First-principles data

Ni2VPO7 in Cm was studied in PBEsol+SOC, where its net magnetic moment μ equals 0.36 μB/atom.

Within PBEsol, orthorhombic LaMoN3 in Pmc21 is found to have a computed minimum direct band gap of 0.999 eV.

Within r²SCAN, tetragonal WRh in P4/mmm is found to have a volume per atom of 14.7 Å^3/atom.

Within SevenNet-l3i5 (machine-learned potential), trigonal SrBi2S6 in P-31m (+2% uniaxial deformation along [1-100], cell otherwise fixed) is found to have a min. optical phonon freq. at Γ (imag. as negative) of 52.24 1/cm.

Within HISS, tetragonal MoNiCu in I4mm is found to have a DOS near E_F (about ±0.2 eV) of 0.442 states/eV per atom and a mean magnitude of the group velocity on the Fermi surface of 6.357 10⁵ m/s.

hexagonal NbNi6Si in P-6m2 was studied in LDA, where its volume per atom equals 10.9 Å^3/atom.

In the lab, BP (F-43m) shows a formation enthalpy of -115.5 kJ/mol, or -0.5984 eV/atom (298 K, fluorine combustion calorimetry). Within r²SCAN, wurtzite BP in P63mc is found to have a ΔH_f of -0.47 eV/atom.

Within HLE16, orthorhombic ordered BeTe0.5Se0.5 in Cmmm is found to have a computed energy gap of 3.44 eV.

rhombohedral Ba2CaZn3O3S3 in R3 ((0001) plane strained biaxially by -4.5%) was studied in MACE-MPA-0 (machine-learned potential), where its volume per atom equals 19.5 Å^3/atom.

Within HSE06, rhombohedral Pb4SnSTe4 in R-3m is found to have a computed energy gap of 0.64 eV.

Within r²SCAN, Zr3AuZn2 in P4/mmm is found to have a DOS near E_F (about ±0.2 eV) of 0.683 states/eV per atom, an intraband plasma frequency ω_p (isotropic average) of 3.280 eV, a ħω_p,ab of 3.531 eV, a Drude plasma energy ħω_p along the c axis of 2.709 eV, a ⟨ρλ⟩ (orientational average) of 17.26 10⁻¹⁶ Ω m² and a ρλ perpendicular to the c-axis of 15.21 10⁻¹⁶ Ω m².

Within HSE06, tetragonal CsCdAs in P4/nmm is found to have a computed minimum direct band gap of 0.889 eV and a directionally averaged hole effective mass (harmonic mean) of 0.436 m0.

Mn2Co3In in Cmmm was studied in r²SCAN, where its crystal density equals 8.495 g cm⁻³, its average distance from each atom to its closest neighbor equals 2.510 Å, its cell length a equals 4.162 Å, its unit-cell edge length b equals 12.38 Å, its length of lattice vector c equals 3.046 Å and its mean In-site bond distance (CN = 14) equals 2.766 Å.

Within TM, trigonal Ta5ZrCN2 in P3m1 is found to have a DOS near E_F (about ±0.2 eV) of 0.378 states/eV per atom.

A15 Nb3Ge in Pm-3n (+1.5% uniaxial deformation along [110], cell otherwise fixed) was studied in r²SCAN, where its DOS near E_F (about ±0.2 eV) equals 1.296 states/eV per atom, its total energy per atom referenced to zero strain equals 1.786 meV/atom and its axial stress under uniaxial loading (tensile positive) equals 3.317 GPa.

CdZn2Se2Te in P3m1 was studied in HSE06, where its electron effective mass equals 0.11 m0.

Within SCAN, tetragonal Mo4VRu in P4/mmm (constrained to the Nb4VRu lattice) is found to have a DOS near E_F (about ±0.2 eV) of 0.909 states/eV per atom.

Li2MgZn in Fm-3m was studied in LDA, where its min. optical phonon freq. at Γ (imag. as negative) equals 145.2 1/cm.

Within SevenNet-0 (machine-learned potential), NaCuHgHfSSe3 in P1 is found to have a bulk modulus B_0 of 37 GPa.

monoclinic Na2CaHfTe4 in P2/m ((001) plane strained biaxially by -1.6%) was studied in PBEsol, where its min. optical phonon freq. at Γ (imag. as negative) equals 46.97 1/cm.

monoclinic BaSr3Bi2In2S10 in Cm was studied in r²SCAN, where its ΔH_f equals -1.48 eV/atom.

Within r²SCAN, KTlCu4Nb2S8 in Pm is found to have a ΔH_f of -0.89 eV/atom.

Zr3RuPd2Al3 in P-62m was studied in LAK, where its DOS near E_F (about ±0.2 eV) equals 0.636 states/eV per atom.

Within PBEsol, hexagonal ZrAgSi in P-6m2 (remark: without LO-TO splitting) is found to have a highest optical phonon frequency at Γ of 328 1/cm.